Calculated properties

[PET-OMat-S (machine-learned potential)] YInGa3Al3N8 (space group Pm): bulk modulus K = 154 GPa
[PBE+D3] c-BAs: bulk modulus K = 131 GPa; vs experiment: bulk modulus = 148 GPa (zinc blende)
[PBEsol] Sr-Ca-La compound SrCa4La3 (space group Im-3m): bulk modulus K = 23 GPa
[PBEsol] L12 PdPt3: bulk modulus K = 270 GPa